DFT results

Formula & Symmetry & System & lab value & Theory & Remark & Calculated VBM–CBM gap [eV] \\
\hline
Se3Cl2 & No. 14 & - & - & LDA & - & 1.50 \\
CuCrS2 & R3m & +2% biaxial strain in the (0001) plane, other dimensions held & CuCrS2 (R3m): band gap 0.83 eV (nanostructure, UV-vis-NIR absorption) & LDA & doubtful: the gap is so narrow that the bands may be crossed or inverted & 0.14 \\
ordered In0.75Ga0.25Te0.5Se0.5 & No. 5 & - & - & LDA & - & 0.22 \\
zinc blende Si0.5Ge0.5 & No. 216 & - & Si0.5Ge0.5 (alloy, amorphous): optical gap 1.45 eV (film, hydrogenated a-Si,Ge:H, about 50 at.% Ge, glow discharge, Tauc plot) & LDA (VWN) & - & 0.52 \\
alarsite (AlAsO4) & - & +1.6% strain along the [0001] axis, no transverse cell relaxation & - & HSE06@PBE & - & 5.66 \\
VO2 & No. 136 & keeping the NbO2 lattice & unstrained VO2 (phase not stated): band gap 0.61 eV (semiconducting phase, from analysis of transport data, electrical measurements) & PBE & - & 0.00 \\
ordered Sn0.5Si0.125Ge0.375 & No. 8 & - & - & PBEsol & - & 0.00 \\
AsSbSeTe2 & No. 160 & - & - & PBE+D3(BJ) & - & 0.26 \\
TaP & No. 109 & - & band gap 0 eV (metallic, no gap) & HSE06 & doubtful: the step to a band edge, which was taken from another method's bands, may not hold here & 0.00 \\
In2AlN3 & No. 36 & +0.75% equibiaxial strain in (100) & - & PBEsol & - & 0.57 \\
rutile-type CaBr2 & - & +2% strain along the [110] axis, no transverse cell relaxation & - & HSE06@PBE & - & 5.77 \\
Cd6S5Se & No. 156 & - & - & WC & - & 0.63 \\
zinc blende Sn0.5Ge0.5 & - & 4 GPa & - & r²SCAN & doubtful: so small a gap may close between the k-points & 0.09 \\
InBAsP & No. 31 & (001)-plane biaxial strain: -2.4%, cell clamped out of plane & - & PBEsol & doubtful: the gap is so narrow that the bands may be crossed or inverted & 0.10 \\
GeC & No. 156 & (0001)-plane biaxial strain: -4.5%, cell clamped out of plane & - & PBEsol0 & - & 3.37 \\
WMoS3Se & P3m1 & -4.5% uniaxial strain along [0001] & - & LDA+SOC & - & 0.35 \\